Computed values

Sn2Co4CuMn (P4/mmm) by PBEsol => lattice constant a 3.917 Å, lattice constant c 13.29 Å, density 9.637 g/cm³, mean distance to the nearest neighbour 2.555 Å, shortest distance from Sn to its first shell of neighbours 2.554 Å, longest distance from Sn to its first shell of neighbours 2.770 Å
VLiCs2I6 (P-3m1), +1% uniaxial strain along [0001] by r2SCAN => lattice constant a 8.182 Å, lattice constant c 6.995 Å, density 4.443 g/cm³, mean distance to the nearest neighbour 3.072 Å, shortest distance from Cs to its first shell of neighbours 4.092 Å, longest distance from Cs to its first shell of neighbours 4.444 Å
SnAg2Te3 (Cmc2_1) by r2SCAN => lattice constant a 13.63 Å, lattice constant b 7.873 Å, lattice constant c 7.512 Å, density 5.908 g/cm³, mean distance to the nearest neighbour 2.766 Å
Al4Cu2Rh (Cmmm), +1% biaxial strain in the (001) plane by r2SCAN => lattice constant a 6.139 Å, lattice constant b 8.174 Å, lattice constant c 4.021 Å, density 5.561 g/cm³, mean distance to the nearest neighbour 2.540 Å, shortest distance from Cu to its first shell of neighbours 2.531 Å
GaCu2AgTe4 (Fmm2) by r2SCAN => lattice constant a 8.625 Å, lattice constant b 8.630 Å, lattice constant c 11.84 Å, density 6.145 g/cm³, mean distance to the nearest neighbour 2.585 Å
Cu2Rb2STe (Amm2), -1.5% uniaxial strain along [010] by HSE06 => lattice constant a 5.205 Å, lattice constant b 5.234 Å, lattice constant c 15.45 Å, density 3.612 g/cm³, mean distance to the nearest neighbour 2.645 Å, shortest distance from Te to its first shell of neighbours 2.453 Å
Ni4La2Sb2CN (C2/m) by r2SCAN => lattice constant a 12.03 Å, lattice constant b 3.961 Å, lattice constant c 6.972 Å, density 7.821 g/cm³, mean distance to the nearest neighbour 2.134 Å, β of the conventional cell 90.80 °
W5Al2C3 (R-3m), at 5 GPa by r2SCAN => lattice constant a 3.002 Å, lattice constant c 48.16 Å, density 13.37 g/cm³, mean distance to the nearest neighbour 2.241 Å, shortest distance from W to its first shell of neighbours 2.095 Å, longest distance from W to its first shell of neighbours 2.171 Å
HfTaS2Se2 (C2/m), -2.25% biaxial strain in the (100) plane by r²SCAN+D3(BJ) => lattice constant a 13.62 Å, lattice constant b 3.451 Å, lattice constant c 6.010 Å, density 7.514 g/cm³, mean distance to the nearest neighbour 2.514 Å, shortest distance from S to its first shell of neighbours 2.469 Å
urea (CH4N2O) (P-421m), at 3 GPa by HSE06+D3 => lattice constant a 5.235 Å, lattice constant c 4.604 Å, density 1.581 g/cm³, mean distance to the nearest neighbour 1.075 Å, shortest distance from O to its first shell of neighbours 1.269 Å, longest distance from O to its first shell of neighbours 1.269 Å; vs lab value: CH4N2O (P-421m) at ambient pressure: a = 5.565, c = 4.684 Å (12 K, diffraction)
Ti4Mo3 (C2/m), -1.5% biaxial strain in the (100) plane by r2SCAN => lattice constant a 9.791 Å, lattice constant b 4.403 Å, lattice constant c 5.205 Å, density 7.140 g/cm³, mean distance to the nearest neighbour 2.662 Å, shortest distance from Mo to its first shell of neighbours 2.638 Å
Zn3La4 (R-3) by r2SCAN => lattice constant a 14.25 Å, lattice constant c 6.530 Å, density 6.523 g/cm³, mean distance to the nearest neighbour 3.197 Å
Cd6Zn4SeSTe8 (P1), +1% biaxial strain in the (001) plane by r2SCAN => lattice constant a 7.729 Å, lattice constant b 8.945 Å, lattice constant c 9.830 Å, density 5.537 g/cm³, mean distance to the nearest neighbour 2.615 Å, shortest distance from S to its first shell of neighbours 2.358 Å
Sc6SeTe8 (P3m1), +1% biaxial strain in the (0001) plane by r²SCAN+rVV10 => lattice constant a 4.146 Å, lattice constant c 30.12 Å, density 5.070 g/cm³, mean distance to the nearest neighbour 2.858 Å, shortest distance from Sc to its first shell of neighbours 2.658 Å, longest distance from Sc to its first shell of neighbours 3.059 Å
ordered Ta0.5Nb0.5Pd2 (Cmmm), +2% biaxial strain in the (001) plane by r2SCAN => lattice constant a 4.847 Å, lattice constant b 8.586 Å, lattice constant c 4.687 Å, density 11.91 g/cm³, mean distance to the nearest neighbour 2.724 Å, shortest distance from Nb to its first shell of neighbours 2.725 Å
Co5MoTi6 (Immm) by r2SCAN => lattice constant a 4.266 Å, lattice constant b 6.019 Å, lattice constant c 12.79 Å, density 6.851 g/cm³, mean distance to the nearest neighbour 2.584 Å